Simulation summary

Calculations on Cd2Rh3Sb (space group P-3m1) with PBEsol yield a mean atomic volume of 16.1 Å³ per atom.
Calculations on MgPt3 (space group Pm-3m) with vdW-DF2 yield a mean atomic volume of 17.1 Å³ per atom. Measurements on MgPt3 (P4/mmm) find a volume of 14.00 Å³/atom (diffraction).
Calculations on MgCdGe2P4 (space group I-4) with r2SCAN yield a mean atomic volume of 22.2 Å³ per atom.
Calculations on Ag4S4Ti (space group I-42m) with r2SCAN yield a mean atomic volume of 21.7 Å³ per atom.
Calculations on AlGa4InP2Sb4 (space group Cm) with HSE06 yield a mean atomic volume of 27.0 Å³ per atom.
Calculations on Lu2MgO6Si (space group I4/m) with PBEsol yield a mean atomic volume of 9.9 Å³ per atom.
Calculations on CNRuTi (space group Amm2) with PET-OMat-S (machine-learned potential) yield a mean atomic volume of 9.9 Å³ per atom.
With PBEsol, we obtain for Ag5CuPt2 (space group I4/mmm) a mean atomic volume of 15.5 Å³ per atom.
With r2SCAN, we obtain for PtSe (space group P4_2/mmc) a mean atomic volume of 21.7 Å³ per atom.
Calculations on fluorite-type In2Pt (under biaxial strain of -2.4% in the (111) plane) with r2SCAN yield a mean atomic volume of 21.5 Å³ per atom. In experiments on unstrained In2Pt (Fm-3m), the volume is 21.48 Å³/atom (diffraction).
With LDA, we obtain for Mg2P4SiSn (space group I-4) a mean atomic volume of 22.2 Å³ per atom.
Calculations on L12 Ni3Pt (space group Pm-3m) with LDA yield a mean atomic volume of 11.3 Å³ per atom.
Calculations on CoNiV10 (space group C2/m) with HSE06 yield a mean atomic volume of 12.4 Å³ per atom.
With HSE06, we obtain for NaSe (space group R3m) a mean atomic volume of 26.0 Å³ per atom.
With SCAN+rVV10, we obtain for AlB2N3 (space group Cm) (-3% uniaxial strain along [100]) a mean atomic volume of 8.3 Å³ per atom.
With LDA, we obtain for Hf3S3Se2Te (space group P3m1) (under biaxial strain of +1.5% in the (0001) plane) a mean atomic volume of 23.1 Å³ per atom.
With optB88-vdW, we obtain for Bi3Nb4Rh4Sb (space group P-43m) (remark: doubtful) a mean atomic volume of 21.0 Å³ per atom.
Calculations on B1 NZr (under biaxial strain of -1.6% in the (111) plane) with LAK yield a mean atomic volume of 12.2 Å³ per atom. In the lab, unstrained NZr (Fm-3m) shows a volume of 11.99 Å³/atom (diffraction).
With r2SCAN, we obtain for Al3Ni2 (space group Immm) a mean atomic volume of 13.0 Å³ per atom.
Calculations on Rh3Zn (space group Pm-3m) with HSEsol+SOC yield a mean atomic volume of 13.2 Å³ per atom.
With WC, we obtain for Rb2MgHgF6 (space group Fm-3m) a mean atomic volume of 15.8 Å³ per atom.
Calculations on GeSn (space group Pmna) (+2% [010] uniaxial strain) with GFN1-xTB (tight binding) yield a mean atomic volume of 28.5 Å³ per atom.
With HSE06, we obtain for Hf2OZr2 (space group P-3m1) a mean atomic volume of 18.8 Å³ per atom.
Calculations on Ba2BiNSr (space group P4/mmm) with LDA yield a mean atomic volume of 30.4 Å³ per atom.